Calculated properties

Q: What does TASK give for sulfur (P3<sub>2</sub>21, No. 154) (+1.5% biaxial strain in the (11-20) plane)?
A: The calculated band gap is 2.74 eV.
Experimentally, unstrained S (native sulfur, Fddd) has a band gap of 2.6 eV (approximate).

Q: What does GGA-PBEsol give for In<sub>7</sub>NAs<sub>6</sub> (R3m, No. 160) (+1.6% biaxial strain in the (0001) plane)?
A: The energy relative to the unstrained cell is 4.548 meV/atom and the mean in-plane stress, positive in tension is 1.758 GPa.

Task: estimate the HSE result for BeAs2 (C2/c) (+1.6% biaxial strain in the (001) plane, other dimensions held).
Answer: mean electron mass 0.21 m_e

Q: What does vdW-DF-cx give for Cd<sub>2</sub>Zn<sub>2</sub>Se<sub>3</sub>Te (C2, No. 5) (+1% biaxial strain in the (001) plane)?
A: The calculated smallest direct gap is 0.752 eV.

Task: estimate the HSE result for HgCl2 (R-3m).
Answer: calculated band gap 3.21 eV
In the lab, HgCl2 (Pnma) shows a band gap of 4.4 eV.

Task: estimate the GGA-PBEsol result for NpAl3 (Pm-3m) (remark: not the ground state).
Answer: density of states within about 0.2 eV of the Fermi level 1.884 states/eV per atom, mean Fermi velocity 1.254 10⁵ m/s, spin polarisation near the Fermi level 72.86 % and largest spin moment on one atom 3.314 μB
Measurements on NpAl3 (Pm-3m) find an ordered moment of 1.3 μB (polycrystal, for Np, neutron diffraction and 237Np Mössbauer spectroscopy).

Task: estimate the LDA result for La<sub>2</sub>P (I4/mmm, No. 139) (-2.25% biaxial strain in the (001) plane).
Answer: volume 25.4 Å³/atom

Task: estimate the SevenNet-0 (machine-learned potential) result for UAuSb<sub>2</sub> (P4/nmm, No. 129) (+3% biaxial strain in the (001) plane).
Answer: energy relative to the unstrained cell 10.48 meV/atom and mean in-plane stress, positive in tension 2.285 GPa

Q: What does r²SCAN+D3(BJ) give for HfTi3S8 (R-3m)?
A: The lattice constant a is 6.929 Å, the lattice constant c is 17.69 Å, the density is 3.918 g/cm³ and the mean distance to the nearest neighbour is 2.435 Å.

Q: What does PET-OMat-S (machine-learned potential) give for TiNi<sub>3</sub> (P2<sub>1</sub>/m, No. 11)?
A: The volume is 11.7 Å³/atom.
Experimentally, TiNi3 (P63/mmc) has a volume of 11.67 Å³/atom (diffraction).

Task: estimate the GAM result for PbCoS2 (P4/nmm) (spins ferromagnetic).
Answer: density of states within about 0.4 eV of the Fermi level 0.648 states/eV per atom and spin polarisation near the Fermi level -20.38 %

Q: What does SevenNet-0 (machine-learned potential) give for Gd<sub>3</sub>Se<sub>2</sub>F<sub>4</sub> (I4/mmm, No. 139)?
A: The bulk modulus is 60 GPa.